DFT-r2SCAN gives ZrMoSn2S8 (space group No. 12) (uniaxially strained by +1.2% along [100]) a lattice parameter a of 12.77 angstrom, a unit-cell parameter b of 7.376 angstrom, a unit-cell edge length c of 7.137 angstrom, a density of 4.025 g cm⁻³, an average nearest-neighbor distance of 2.494 angstrom and a shortest Mo–neighbor distance in the first coordination shell of 2.429 angstrom.
DFT-r2SCAN gives Al7As3Bi4 (space group No. 160) a lattice parameter a of 4.284 angstrom, a unit-cell edge length c of 73.77 angstrom, a density of 5.310 g cm⁻³ and an average nearest-neighbor distance of 2.580 angstrom.
HSE06+D3 gives HfSn4Se10 (space group P-3m1) a lattice parameter a of 3.797 angstrom, a unit-cell edge length c of 31.74 angstrom, a density of 6.046 g cm⁻³, an average nearest-neighbor distance of 2.690 angstrom, a shortest Hf–neighbor distance in the first coordination shell of 2.674 angstrom and a longest Hf–X distance (X = first-shell neighbor) of 2.674 angstrom.
DFT-r2SCAN gives Ta3B2 (space group No. 127) a lattice parameter a of 6.182 angstrom, a unit-cell edge length c of 3.288 angstrom, a density of 14.92 g cm⁻³ and an average nearest-neighbor distance of 2.240 angstrom. In the lab, Ta3B2 (P4/mbm) shows a = 6.184 Å (U3Si2 type) and a density of 14.923 g/cm³ (X-ray density).
DFT-r2SCAN predicts that TiPtSi2 (space group Pmmm) (-1% uniaxial strain along [010]) has a lattice parameter a of 3.533 angstrom, a unit-cell parameter b of 3.764 angstrom, a unit-cell edge length c of 4.256 angstrom, a density of 8.774 g cm⁻³, an average nearest-neighbor distance of 2.581 angstrom and a shortest Ti–neighbor distance in the first coordination shell of 2.581 angstrom.
HSE06+D3 predicts that C3H5ClN2O (space group No. 14) has a lattice parameter a of 4.236 angstrom, a unit-cell parameter b of 10.89 angstrom, a unit-cell edge length c of 11.55 angstrom, a density of 1.581 g cm⁻³, an average nearest-neighbor distance of 1.148 angstrom and a conventional-cell β of 108.0 °. Experimentally, C3H5ClN2O (P21/c) has a = 4.269, b = 10.754 Å (single crystal, 173 K, single-crystal X-ray diffraction, on the paper's own axes).
DFT-r2SCAN gives Ta2MoGe2Si4 (space group No. 5) (pressurized to 3 GPa) a lattice parameter a of 4.744 angstrom, a unit-cell parameter b of 8.310 angstrom, a unit-cell edge length c of 6.573 angstrom, a density of 9.171 g cm⁻³, an average nearest-neighbor distance of 2.554 angstrom and a shortest Mo–neighbor distance in the first coordination shell of 2.554 angstrom.
r2SCAN+D3(BJ) predicts that HfZr3STe7 (space group No. 156) (ε_biax = +0.8% in the (0001) plane) has a lattice parameter a of 3.969 angstrom, a unit-cell edge length c of 26.49 angstrom, a density of 6.329 g cm⁻³, an average nearest-neighbor distance of 2.846 angstrom, a shortest Hf–neighbor distance in the first coordination shell of 2.878 angstrom and a longest Hf–X distance (X = first-shell neighbor) of 2.879 angstrom.
r2SCAN+rVV10 predicts that Ga3B3N4P2 (space group No. 156) has a lattice parameter a of 2.922 angstrom, a unit-cell edge length c of 17.94 angstrom, a density of 4.500 g cm⁻³ and an average nearest-neighbor distance of 1.743 angstrom.
DFT-PBEsol predicts that CaCrRh2 (space group P4/mmm) has a lattice parameter a of 2.962 angstrom, a unit-cell edge length c of 7.225 angstrom, a density of 7.804 g cm⁻³, an average nearest-neighbor distance of 2.647 angstrom, a shortest Cr–neighbor distance in the first coordination shell of 2.542 angstrom and a longest Cr–X distance (X = first-shell neighbor) of 2.542 angstrom.
DFT-r2SCAN predicts that InGa3PSb3 (space group No. 38) (ε_biax = -1.5% in the (100) plane) has a lattice parameter a of 4.339 angstrom, a unit-cell parameter b of 8.442 angstrom, a unit-cell edge length c of 11.97 angstrom, a density of 5.455 g cm⁻³, an average nearest-neighbor distance of 2.516 angstrom and a shortest Sb–neighbor distance in the first coordination shell of 2.583 angstrom.
DFT-r2SCAN gives melilite-type Ba2CuGe2O7 a lattice parameter a of 8.522 angstrom, a unit-cell edge length c of 5.415 angstrom, a density of 5.029 g cm⁻³ and an average nearest-neighbor distance of 1.920 angstrom. In experiments on Ba2CuGe2O7 (P-421m), a = 8.466, c = 5.445 Å (tetragonal, non-centrosymmetric, X-ray diffraction).
r2SCAN+D3(BJ) gives W3ZrS7Te (space group No. 156) (ε_biax = +1.6% in the (0001) plane) a lattice parameter a of 3.355 angstrom, a unit-cell edge length c of 24.99 angstrom, a density of 6.782 g cm⁻³, an average nearest-neighbor distance of 2.487 angstrom, a shortest S–neighbor distance in the first coordination shell of 2.426 angstrom and a longest S–X distance (X = first-shell neighbor) of 2.526 angstrom.
DFT-PBEsol gives Ce2Se2BrCl (space group No. 115) (uniaxially strained by -1% along [001]) a lattice parameter a of 4.334 angstrom, a unit-cell edge length c of 7.707 angstrom, a density of 6.350 g cm⁻³, an average nearest-neighbor distance of 2.928 angstrom, a shortest Se–neighbor distance in the first coordination shell of 2.896 angstrom and a longest Se–X distance (X = first-shell neighbor) of 3.779 angstrom.
DFT-r2SCAN predicts that MgRh4ZnGa2 (space group No. 123) (P4/mmm-ordered, unlike-pair fraction 67%) has a lattice parameter a of 4.256 angstrom, a unit-cell edge length c of 6.025 angstrom, a density of 9.752 g cm⁻³ and an average nearest-neighbor distance of 2.598 angstrom.
DFT-r2SCAN predicts that Co5Mo3 (space group No. 123) has a lattice parameter a of 4.313 angstrom, a unit-cell edge length c of 10.83 angstrom, a density of 9.601 g cm⁻³ and an average nearest-neighbor distance of 2.522 angstrom.
DFT-r2SCAN gives Ta2NbMo3 (space group I4/mmm) (-0.75% biaxial strain in the (001) plane) a lattice parameter a of 4.515 angstrom, a unit-cell edge length c of 19.46 angstrom, a density of 12.43 g cm⁻³, an average nearest-neighbor distance of 2.777 angstrom, a shortest Nb–neighbor distance in the first coordination shell of 2.778 angstrom and a longest Nb–X distance (X = first-shell neighbor) of 2.781 angstrom.
DFT-r2SCAN predicts that PbNb2O6 (space group No. 51) has a lattice parameter a of 10.37 angstrom, a unit-cell parameter b of 3.880 angstrom, a unit-cell edge length c of 6.392 angstrom, a density of 6.316 g cm⁻³ and an average nearest-neighbor distance of 2.027 angstrom. In the lab, PbNb2O6 (phase not stated) shows a density of 6.6 g/cm³ (298 K).
DFT-PBEsol gives Cu2ZnSnSe3Te (space group No. 8) a lattice parameter a of 8.186 angstrom, a unit-cell parameter b of 8.140 angstrom, a unit-cell edge length c of 7.053 angstrom, a density of 5.850 g cm⁻³, an average nearest-neighbor distance of 2.442 angstrom and a conventional-cell β of 125.3 °.
r2SCAN+D3(BJ) predicts that CH3N3O2Se (space group No. 2) has a lattice parameter a of 5.725 angstrom, a unit-cell parameter b of 6.037 angstrom, a unit-cell edge length c of 7.535 angstrom, a density of 2.399 g cm⁻³, an average nearest-neighbor distance of 1.267 angstrom and a shortest O–neighbor distance in the first coordination shell of 1.610 angstrom.
DFT-r2SCAN gives Ti2W3Ni (space group No. 5) (pressurized to 4 GPa) a lattice parameter a of 5.212 angstrom, a unit-cell parameter b of 7.966 angstrom, a unit-cell edge length c of 5.019 angstrom, a density of 12.93 g cm⁻³, an average nearest-neighbor distance of 2.600 angstrom and a shortest Ti–neighbor distance in the first coordination shell of 2.598 angstrom.
DFT-PBEsol gives ScPtNiCu (space group No. 47) a lattice parameter a of 3.672 angstrom, a unit-cell parameter b of 3.825 angstrom, a unit-cell edge length c of 3.907 angstrom, a density of 10.96 g cm⁻³ and an average nearest-neighbor distance of 2.651 angstrom.
DFT-r2SCAN predicts that Sc2PAs (space group No. 166) has a lattice parameter a of 3.818 angstrom, a unit-cell edge length c of 18.74 angstrom, a density of 4.123 g cm⁻³ and an average nearest-neighbor distance of 2.688 angstrom.
DFT-r2SCAN predicts that Ti2CN (space group No. 164) (P-3m1-ordered, unlike-pair fraction 100%) has a lattice parameter a of 2.983 angstrom, a unit-cell edge length c of 15.44 angstrom, a density of 5.101 g cm⁻³ and an average nearest-neighbor distance of 2.143 angstrom.
DFT-PBEsol gives NbRuCo4 (space group No. 216) (ε_biax = -0.75% in the (111) plane) a lattice parameter a of 6.562 angstrom, a density of 10.10 g cm⁻³, an average nearest-neighbor distance of 2.440 angstrom, a shortest Co–neighbor distance in the first coordination shell of 2.301 angstrom, a longest Co–X distance (X = first-shell neighbor) of 2.343 angstrom and an out-of-plane strain ε_⊥ for the (111) orientation of 0.646 %.
DFT-r2SCAN predicts that WGe2 (space group I4/mmm) (+2.4% biaxial strain in the (001) plane) has a lattice parameter a of 3.403 angstrom, a unit-cell edge length c of 8.102 angstrom, a density of 11.65 g cm⁻³, an average nearest-neighbor distance of 2.665 angstrom, a shortest Ge–neighbor distance in the first coordination shell of 2.629 angstrom and a longest Ge–X distance (X = first-shell neighbor) of 2.795 angstrom. In the lab, WGe2 (MoSi2 type, I4/mmm) shows a = 3.32, c = 8.192 Å (Ge-rich limit of homogeneity range, quenched from 77 kbar synthesis, X-ray powder diffraction). In the lab, unstrained WGe2 (MoSi2 type, I4/mmm) shows a density of 12.1 g/cm³ (X-ray density, Ge-rich limit of homogeneity range, X-ray powder diffraction).
DFT-r2SCAN predicts that WIr (space group No. 65) has a lattice parameter a of 6.518 angstrom, a unit-cell parameter b of 6.649 angstrom, a unit-cell edge length c of 2.779 angstrom, a density of 20.74 g cm⁻³, an average nearest-neighbor distance of 2.665 angstrom and a shortest Ir–neighbor distance in the first coordination shell of 2.668 angstrom.
DFT-r2SCAN gives La4IrRh3Au2 (space group Cm) (+2.25% uniaxial strain along [100]) a lattice parameter a of 8.187 angstrom, a unit-cell parameter b of 7.810 angstrom, a unit-cell edge length c of 7.601 angstrom, a density of 10.30 g cm⁻³, an average nearest-neighbor distance of 2.790 angstrom and a shortest La–neighbor distance in the first coordination shell of 2.896 angstrom.
DFT-PBEsol predicts that YCu2GeP (space group No. 107) has a lattice parameter a of 3.921 angstrom, a unit-cell edge length c of 10.11 angstrom, a density of 6.828 g cm⁻³ and an average nearest-neighbor distance of 2.484 angstrom.
DFT-r2SCAN gives Sc3TiPd4 (space group I4/mmm) (+2% biaxial strain in the (001) plane) a lattice parameter a of 4.721 angstrom, a unit-cell edge length c of 12.71 angstrom, a density of 7.133 g cm⁻³, an average nearest-neighbor distance of 2.820 angstrom, a shortest Pd–neighbor distance in the first coordination shell of 2.804 angstrom and a longest Pd–X distance (X = first-shell neighbor) of 3.338 angstrom.
rev-vdW-DF2 predicts that CrAsSe4 (space group C2/m) (spins parallel) has a lattice parameter a of 12.59 angstrom, a unit-cell parameter b of 3.617 angstrom, a unit-cell edge length c of 6.471 angstrom, a density of 5.779 g cm⁻³ and an average nearest-neighbor distance of 2.501 angstrom.
DFT-r2SCAN predicts that Zr5TaSi4 (space group No. 83) has a lattice parameter a of 6.976 angstrom, a unit-cell edge length c of 3.735 angstrom, a density of 6.848 g cm⁻³ and an average nearest-neighbor distance of 2.619 angstrom.